Simulation summary

* BiSbTe3 (R3m): PBE+D3 (remark: without LO-TO splitting) highest Γ-point phonon frequency 155 cm-1; vs expt.: BiSbTe3 (alloy, R-3m): highest zone-centre phonon = 155.5 cm⁻¹ (Raman)
* GeSi3O8 (C2), at 9 GPa: GGA-PBEsol mean atomic volume 11.0 Å3/atom
* rhombohedral NaNbO3 (R3c, rhombohedral): GGA-PBEsol (remark: doubtful) calculated minimum vertical band gap 2.861 eV; vs expt.: NaNbO3 (Pbcm): smallest direct gap = 4.45 eV (295 K, spectroscopic ellipsometry)
* zinc-blende HfC (F-43m, cubic): GGA-PBEsol (remark: doubtful: the gap is so narrow that the bands may be inverted) electron effective mass 0.47 m₀
* orthorhombic SrBiCuO3 (Cmcm, orthorhombic): SevenNet-l3i5 (machine-learned potential) mean atomic volume 16.2 Å3/atom
* monoclinic Na2LaYO4 (C2/m, monoclinic): SevenNet-l3i5 (machine-learned potential) mean atomic volume 15.4 Å3/atom
* orthorhombic Ni2GeSi (Pmc2_1, orthorhombic), -2.4% strain applied along the [100] axis: GGA-PBEsol lattice parameter along the a axis 3.338 Å, lattice constant b 5.677 Å, unit-cell parameter c 5.252 Å, ρ 7.279 g/cc, average nearest-neighbour interatomic distance 2.291 Å, minimum first-shell coordination distance d_min of Si 2.267 Å
* orthorhombic TiMo4 (Fmmm, orthorhombic): PET-MAD-S 1.6 (machine-learned potential) mean atomic volume 15.9 Å3/atom
* rhombohedral Ga7P6As (R3m, rhombohedral): DFT-LDA mean atomic volume 20.0 Å3/atom
* ZrSnS4, free-standing 2D crystal, ΔL/L0 = +2% along the in-plane direction orthogonal to a shortest lattice vector, other dimensions clamped: DFT-LDA conduction band minimum below the vacuum level 6.53 eV
* monoclinic Ge4SSe2Te (Pm, monoclinic), -2.25% strain applied along the [010] axis: rev-vdW-DF2 lattice parameter along the a axis 4.568 Å, lattice constant b 3.831 Å, unit-cell parameter c 10.99 Å, ρ 5.250 g/cc, average nearest-neighbour interatomic distance 2.561 Å, minimum first-shell coordination distance d_min of S 2.445 Å
* AuNiSn2 (P-6m2), -3.6% biaxial strain in the (0001) plane: GGA-PBE mean atomic volume 19.8 Å3/atom